When BaGa2H2 (P-3m1) is measured, the volume is 17.40 Å³/atom (diffraction). rev-vdW-DF2 predicts that BaGa2H2 in P-3m1 has a volume of 17.3 Å³/atom.
Experimentally, unstrained YTaO4 (P2/c) has a volume of 12.22 Å³/atom (diffraction). DFT-PBEsol gives YTaO4 in P2_1 (+1.6% biaxial strain in the (001) plane) a volume of 11.9 Å³/atom.
PET-OMat-S (machine-learned potential) gives L12 Pd3Fe in Pm-3m (+1.2% biaxial strain in the (001) plane) a volume of 14.8 Å³/atom.
DFT-PBE predicts that Bi4O4SeTe in C2/m has a volume of 20.0 Å³/atom.